First-principles data

crystal, symmetry, case, method, remark, volume [Å³ per atom], measured
In₄AlAs₃Sb₂, R3m, +0.75% isotropic strain within the (0001) plane, MACE-MPA-0 (machine-learned potential), -, 31, -
KCN, Pmmn, -, DFT-LDA, -, 20, -
francium gold copper telluride FrAu₂CuTe₂, C2/m, -, r²SCAN, -, 35, -
tungsten nitride W₂N, P6₃/mmc, +4.5% isotropic strain within the (101̄0) plane, r²SCAN, -, 13, -
barium gallium germanide BaGa₄Ge₃, P4/mmm, -, r²SCAN, -, 22, -
OsGa3, P42/mnm, -2.4% biaxial strain in the (001) plane, r²SCAN, -, 17, -
Cu₄Sn intermetallic, I4/m, +0.8% isotropic strain within the (001) plane, r²SCAN, -, 14, -
Zr₄NiPd intermetallic, I422, -, mBEEF, -, 19, -
zinc-blende CdS, F4̄3m, uniaxially strained by -0.75% along [111], vdW-DF2, -, 28, unstrained CdS (F-43m): volume 24.81 Å³/atom (diffraction)
HfIrRh2, P4/mmm, -, PET-OMAD-S (machine-learned potential), -, 15, -
Ti₂HgI₃Br, Cm, -, r²SCAN, -, 33, -
barium zinc bismuth phosphide Ba₂Zn₄Bi₃P, C222, -, HSE, -, 27, -
Ti₂Pt₂GeSn, R3m, -, rSCAN, -, 19, -
RhPdZnAl intermetallic, P4mm, under 3 GPa, HISS, -, 13, -
PbSi4C, Imm2, -2.4% uniaxial strain along [010], mBEEF, -, 19, -
yttrium zirconium tantalum arsenide Y₄Zr₃TaAs₄, C2/m, -, GGA-PBEsol, -, 21, -
rhodium nickel phosphide RhNiP, F4̄3m, -, GGA-PBEsol, -, 13, -
Ca3Si5, P-62m, -, HSE, -, 22, -
In₂PBi, P3m1, -, MACE-MPA-0 (machine-learned potential), -, 32, -
MnAl5, P-62m, +1% biaxial strain in the (0001) plane, r²SCAN, -, 14, -
Sr₂Pt₂Si₅Ge, Amm2, -, r²SCAN, -, 19, -
KTlSeS, Ima2, -, GGA-PBEsol, -, 27, -
In₃B₂As₅, Imm2, -, r2SCANh, -, 21, -
A15 V₃Ga, -, -, rSCAN, -, 13, -
Pb₂HgS₂Se, P1, -, PET-OMat-S (machine-learned potential), -, 28, -
CaZnSn, P63mc, at 0.5 GPa, DFT-LDA, -, 22, CaZnSn (P63mc) at ambient pressure: volume 23.86 Å³/atom (diffraction)
WRu intermetallic, R3, -, PET-MAD-S 1.6 (machine-learned potential), -, 15, -
indium selenide InSe, Pnnm, -, PBEsol+D3, doubtful: it relaxed to a cell whose proportions differ from the given one's by over 8%, 25, -
magnesium vanadium oxide Mg₂V₂O₇, C2/m, -, PET-MAD-S 1.6+D3(BJ) (machine-learned potential), -, 12, Mg2V2O7 (P-1): volume 12.13 Å³/atom (diffraction)
BeCd₄SeTe₄, R3m, -, r²SCAN, -, 31, -
AlInGaBSb₂As₂, Pm, -, HSE, -, 24, -
SnGe₅C₂, Cmm2, -, HSE, -, 18, -